Calculated properties

CeRu4Sb12 (Im-3, #204), U: 5, valence: 3 by r2SCAN+U, with Ce³⁺ and U = 5 eV → E_g (r2SCAN+U, 4f electrons included) 0.00 eV
O4SnZr (P2/c, #13) by derived from HSE06, and from the study of self-trapping (r2SCAN, with the carrier's self-interaction removed), with any spin-orbit correction → calculated bandgap with any SOC correction, minus the depth of the electron polaron level 3.84 eV
hexagonal tungsten bronze-type aluminum trifluoride by r²SCAN → bulk modulus 50 GPa; vs observed: AlF3 (R-3c): bulk modulus 53.06 GPa (powder, 295 K, diamond-anvil X-ray diffraction)
rhombohedral LaOF (R-3m) by r²SCAN → electronic contribution to the dielectric constant from r2SCAN 3.42